Simulation summary

Measurements on unstrained Si (Cmcm) find a band gap of 1.29 eV (powder, optical absorption edge). Calculations on open-framework Si (Si24) ((001) plane strained biaxially by -2.25%) with HSE06 hybrid DFT yield a computed Eg of 0.98 eV. With GGA-PBEsol, we obtain for Ta₂AlNi (Pmm2, no. 25) (at 8 GPa) an a-axis length of 2.773 angstrom, a b lattice parameter of 4.450 angstrom, a c of 4.714 angstrom, a mass per unit volume of 12.78 g/cc, a mean nearest-neighbor separation of 2.660 angstrom and an average nearest-neighbor distance at the 12-coordinate Ta site of 2.747 angstrom. Calculations on AgO4I (I-42m) (+2% biaxial strain in the (001) plane) with r2SCAN+rVV10 yield a lowest zone-center optical phonon frequency (negative if imaginary) of 81.40 cm^-1. With r2SCAN meta-GGA, we obtain for W₂SeTe₃ (P3m1, no. 156) a computed Eg (direct) of 1.036 eV. With PW91, we obtain for TaC (P6̄m2, no. 187) (constrained to the TaN lattice) a computed Eg of 0.00 eV. With rev-vdW-DF2, we obtain for TiWS₂Te₂ (P6̄m2, no. 187) (at 1 GPa) a mean atomic volume of 21.0 Å^3/atom. Calculations on PdFe₅ (P6̄m2, no. 187) (constrained to the PdNi₅ lattice) with LDA (VWN) yield a net spin moment of 2.07 μB/atom. Calculations on Cr₂WMoN₄ (P3m1, no. 156) (ordered P3m1 structure with 14% unlike-atom pairs) with GGA-PBE yield an enthalpy of formation of -0.37 eV per atom. Calculations on Al₂TaSbO₈ (Cm, no. 8) with GGA-PBEsol (remark: without LO-TO splitting) yield a maximum zone-center phonon frequency (no LO-TO splitting) of 945 cm^-1. Calculations on CaSrHf₂O₆ (Amm2, no. 38) with r2SCAN meta-GGA yield a mean atomic volume of 13.9 Å^3/atom. Calculations on Sn₄SiGe₅ (Imm2, no. 44) (-1.5% [010] uniaxial strain) with GFN1-xTB (tight binding) yield a total energy per atom referenced to zero strain of 1.083 meV atom⁻¹ and an applied uniaxial stress (σ > 0 for tension) of -0.831 GPa. Calculations on Sn₂Si₃ (Imm2, no. 44) with DFT-LDA yield an average DOS within approximately ±0.2 eV of the Fermi level of 0.054 states/eV per atom. With SevenNet-0 (machine-learned potential), we obtain for MgCd₃S₂Se₂ (Amm2, no. 38) ((010) plane strained biaxially by -1.2%) a mean atomic volume of 26.9 Å^3/atom. With GGA-PBE, we obtain for Pt₂VSi (P2₁/m, no. 11) a mean atomic volume of 15.0 Å^3/atom. Calculations on WReO₆ (P4/mmm, no. 123) with revPBE yield an elastic stiffness coefficient c33 of 622.7 GPa, an elastic stiffness coefficient c44 of 65.45 GPa, a ν (Hill average) of 0.278, a polycrystalline P-wave velocity of 7.649 km/s, an aggregate shear-wave velocity VS of 4.243 km/s and a θD from the mean sound velocity of 586.0 K. When MnSb (P63/mmc) is measured, the volume is 21.42 Å³/atom (diffraction). With GGA-PBEsol, we obtain for MnSb (P6₃/mmc, no. 194) a mean atomic volume of 19.1 Å^3/atom.